Compound & Space group & System & measured & Theory & Remark & Result \\
\hline
CrTa$_2$ & I4/mmm & (001) surface plane, film thickness 14.5 Å & - & PBEsol & - & workfunction 4.22 eV \\
CuSn$_3$O$_4$ & - & free-standing 2D crystal & - & HSE06 & - & density of electronic states g(E) within roughly 0.4 eV on either side of the Fermi level 0.074 states/eV per atom \\
2H-NbS$_2$ & - & Ge at the S position, on 1 of 16 sublattice sites & - & r2SCAN+rVV10 & - & density of electronic states g(E) within roughly 0.4 eV on either side of the Fermi level 0.493 states/eV per atom \\
TiNbGe & P-62m & - & - & r2SCAN & - & volume per atom 16.4 Å³ per atom \\
Au$_7$Mn & I4/mmm & neutral Mn vacancy, 32-atom supercell, Au-rich conditions & - & HSE06 & doubtful: it includes the strain energy of another functional's geometry & ΔE$_f$ 0.31 eV \\
YNbAsO & P4/nmm & - & - & HSE06 & doubtful: it includes the strain energy of another functional's geometry & ΔE$_f$ -2.06 eV/atom \\
BiZrHf & Pnma & Mg at the Bi position, on 1 of 8 sublattice sites & - & PBEsol & - & density of electronic states g(E) within roughly 0.4 eV on either side of the Fermi level 0.890 states/eV per atom \\
SnPd$_5$ & - & (110) surface slab, ~9 Å thick ({111} of the parent cubic lattice), outermost Pd replaced by Cu & - & r2SCAN & - & calculated energy band gap 0.00 eV \\
RuNi2Cu2Al5 & P4/mmm & - & - & HSE06 & - & density of electronic states g(E) within roughly 0.2 eV on either side of the Fermi level 0.228 states/eV per atom \\
BaRh2In & - & (10-10) film, about 12 Å thick (on the ordered crystal's own axes) & - & PBEsol & - & workfunction 3.16 eV \\
NbZr$_2$HfN$_4$ & R3m & (11$\bar{2}$0) surface plane, film thickness 4.8 Å & - & PBEsol & - & workfunction 3.47 eV \\
AlV$_2$C MAX phase & - & S at the C position, on 1 of 8 sublattice sites & - & LDA & doubtful: it includes the strain energy of another functional's geometry & substitution energy E$_{sub}$ 0.97 eV \\
Zn$_2$Pd$_6$B & Fm$\bar{3}$m & (111) surface plane, film thickness 18.3 Å & - & HSE06 & - & density of electronic states g(E) within roughly 0.2 eV on either side of the Fermi level 0.162 states/eV per atom \\
AuIn & Cmcm & (001) surface, 12.8 Å film & - & r2SCAN & doubtful & density of electronic states g(E) within roughly 0.2 eV on either side of the Fermi level 0.361 states/eV per atom \\
AlNiLa$_3$S$_7$ & P6$_3$ & Bi at the Ni position, on 1 of 4 sublattice sites & - & HSE12 & not the ground state & calculated energy gap between occupied and unoccupied states 2.197 eV; net μ$_{spin}$ per cell 5 μB; largest local spin magnetic moment μ$_{spin}$ 1.593 μB \\
YCuTe2 & P2/m & Ag substituting for Cu, 25% Ag & undoped YCuTe2 (low-temperature trigonal, P-3m1): band gap 0.6 eV (ceramic) & r2SCAN & - & calculated largest E$_g$ near the Fermi energy 0.602 eV; calculated energy gap between occupied and unoccupied states 0.602 eV \\
CuSO$_4$ & P2$_1$/m & free-standing 2D crystal, 3 monolayers & - & HSE06+D3(BJ) & not the ground state & ionization potential (IP) 9.05 eV \\
AgCuPS4 & I-4 & neutral S-on-Ag antisite, 35-atom cell & - & r2SCAN & - & density of electronic states g(E) within roughly 0.4 eV on either side of the Fermi level 0.509 states/eV per atom \\
FeLiCs$_2$Cl$_6$ & - & (110) surface slab, ~14 Å thick, outermost Cl replaced by Br & - & HISS & - & calculated energy band gap 1.96 eV \\
BiIn$_2$NaI$_6$ & R3 & - & - & HSE06 & - & calculated largest E$_g$ near the Fermi energy 2.569 eV; calculated energy gap between occupied and unoccupied states 2.569 eV \\
CuCaSb & P6$_3$/mmc & Sn at the Sb position, on 1 of 8 sublattice sites & - & PBEsol & - & lattice parameter a 4.407 Å; c-axis lattice parameter 8.006 Å; mean dopant-site bond length (CN = 3) 2.552 Å; ΔV/V (per-atom volumes) -0.693 % \\
NiFr$_2$Cl$_6$ & Fm$\bar{3}$m & neutral Cl antisite on the Ni site, 36-atom cell, chemical potentials of the pure elements & - & r2SCAN & - & ΔE$_f$ 5.71 eV \\
HgRbBr$_3$ & C2/m & (001) surface plane, film thickness 10.2 Å & - & HSE06 & - & avg. NN distance r$_{NN}$ 2.785 Å; geometric slab thickness excluding atomic radii 8.054 Å; minimum interatomic distance 2.556 Å \\
IrF3 & R-3c & (10-10) surface, 7.1 Å film & - & HSE06 & - & calculated minimum direct band gap 1.283 eV \\